Simulation summary

InAlSb2 (space group No. 115) by DFT-PBEsol (remark: without LO-TO splitting) => top zone-centre optical mode 309 1/cm
VNb2CN2 (space group P-6m2) by MACE-MPA-0 (machine-learned potential) (remark: without LO-TO splitting) => top zone-centre optical mode 549 1/cm
NbP (space group I41md), +1% biaxial strain in the (001) plane by PET-OMat-S (machine-learned potential) (remark: without LO-TO splitting) => top zone-centre optical mode 361 1/cm; vs expt.: unstrained NbP (non-centrosymmetric body-centred tetragonal (NbAs type), I41md): highest zone-centre phonon = 389.2 cm⁻¹ (single crystal, 300 K, polarized micro-Raman)
IrPdSi2 (space group Pmn21) by MACE-MPA-0 (machine-learned potential) (remark: without LO-TO splitting) => top zone-centre optical mode 376 1/cm